Simulation summary

| Compound | Space group | Case | Method | Remark | Result | experiment |
|---|---|---|---|---|---|---|
| ordered Zr0.5Ti0.5Se2 | P2/m | - | r²SCAN+D3(BJ) | - | average of the 6 shortest interatomic distances from the Ti site 2.575 angstrom | - |
| B2 TiAu | Pm-3m | pressure: 2.5 GPa | MS0 | - | calculated electronic band gap 0.00 eV | - |
| HfZrCoSi2 | I-4m2 | - | BEEF-vdW | - | average DOS within approximately ±0.2 eV of the Fermi level 0.702 states/eV per atom; spin polarization around the Fermi energy 32.55 %; maximum local spin moment 0.991 μB; E_MAE (easy axis > 0) 0.059 meV per atom; magnetocrystalline anisotropy constant K (K > 0 for an easy axis) 0.564 MJ/m³; orbital magnetic moment of the most magnetic element 0.048 μB | - |
| AlBN2 | P2_1/m | - | r²SCAN+D3(BJ) | - | calculated electronic band gap 0.00 eV | - |
| Ba3Sc4O9 | R-3 | - | PBEsol | - | heat of formation -3.36 eV per atom | - |
| InGaAlTe3 | Cm | - | vdW-DF3-opt2 | - | calculated minimum direct band gap 1.145 eV | - |
| Sr3Ge2O7 | I4/mmm | +3% uniaxial strain along [110], other dimensions held | r2SCAN | - | hole effective mass (harmonic mean over directions) 1.499 m₀; E_strain 9.130 meV per atom; uniaxial normal stress (compression negative) 8.139 GPa | - |
| MnH2 | I4/mmm | pressure: 5 GPa | r2SCAN | not the ground state | net spin moment 0.00 Bohr magnetons per atom | - |
| Sr4NbSb3O14 | Cm | -1% biaxial strain in the (001) plane | PBEsol | - | d_max from O to its first coordination shell 2.111 angstrom; lattice strain perpendicular to the (001) planes 0.666 % | - |
| ordered LaNi2Ga0.5Al1.5 | P-4m2 | - | HSE06 | - | average volume per atom 17.5 Å3/atom | - |
| La2Y3PdPt | P-1 | (001) in-plane biaxial strain of +1.5% | PET-OMat-S (machine-learned potential) | - | average volume per atom 29.0 Å3/atom | - |
| GdSbSO2 | Cm | - | SCAN0 | - | calculated electronic band gap 3.21 eV | - |
| Mn3Pt4Cu | P4/mmm | - | MVS | not the ground state | average DOS within approximately ±0.2 eV of the Fermi level 0.320 states/eV per atom; spin polarization around the Fermi energy -26.70 %; maximum local spin moment 4.108 μB | - |
| LuB12 | Fm-3m | - | SCAN+rVV10 | - | average DOS within approximately ±0.4 eV of the Fermi level 0.071 states/eV per atom | - |
| Ag2CuPS4 | C2 | - | HSE06 | - | average volume per atom 20.2 Å3/atom | - |
| Sc2PdSb3 | P-4m2 | - | PBEsol | - | calculated electronic band gap 0.00 eV | - |
| Sc5Ga3N8 | Cmm2 | - | vdW-DF-cx | doubtful: it includes the strain energy of another functional's geometry | heat of formation -1.59 eV per atom | - |
| ordered Cu2Cd0.5Hg0.5Br4 | Amm2 | - | r2SCAN | - | calculated minimum direct band gap 0.485 eV | - |
| C28H30O2S2 | P-1 | pressure: 1.5 GPa | vdW-DF2 | - | calculated electronic band gap 0.55 eV | - |
| chalcopyrite AgInS2 | I-42d | +1.5% biaxial strain in the (001) plane | PBE0-1/3 | - | calculated electronic band gap 2.78 eV | unstrained AgInS2 (chalcopyrite, I-42d): band gap 1.9 eV |
| C34H54Se2 | P-1 | - | HSE06+D3 | doubtful | conduction-band effective mass 5.40 m₀ | - |
| VOCl | - | 2D sheet, +1.2% equibiaxial in-plane strain | WC | - | work function Φ 5.35 eV | - |
| AgAlPbTe4 | I-4 | - | optB88-vdW | doubtful: it includes the strain energy of another functional's geometry | heat of formation -0.19 eV per atom | - |
| Pt5Zn3 | Pbam | keeping the Pt5Al3 lattice | PBEsol | - | average DOS within approximately ±0.4 eV of the Fermi level 0.541 states/eV per atom; Hill shear modulus 70.64 GPa; isotropic Young's modulus in the Voigt–Reuss–Hill (VRH) scheme 190.8 GPa; ν_VRH 0.351; longitudinal wave velocity of the polycrystalline aggregate 4.263 km/s; shear sound speed (polycrystalline) 2.045 km/s | - |
| TaNb2WTe8 | Imm2 | - | LDA | doubtful: it includes the strain energy of another functional's geometry | heat of formation -0.26 eV per atom | - |
| BI3 | P6_3/m | pressure: 8 GPa | B3LYP | - | calculated minimum direct band gap 3.142 eV | - |
| Ca7Sb3O2 | I4/mmm | - | LDA | - | average DOS within approximately ±0.4 eV of the Fermi level 0.422 states/eV per atom | - |
| WC-type RuB | - | uniaxial strain ε = -0.8% along [11-20] | r2SCAN | - | mean ε_trans 0.180 % | - |
| InPO4 | P6_222 | - | WC | - | average volume per atom 18.4 Å3/atom | InPO4 (Cmcm): volume 11.75 Å³/atom (diffraction) |
| YGa3 | Pm-3m | - | r2SCAN | - | average volume per atom 19.1 Å3/atom | - |
| In3CuAl3Ge2 | P-62m | - | MACE-MPA-0 (machine-learned potential) | - | incompressibility 57 GPa | - |
| C12H14Cl2N2O8 | P-1 | - | rVV10 | doubtful | hole effective mass (harmonic mean over directions) 8.868 m₀ | - |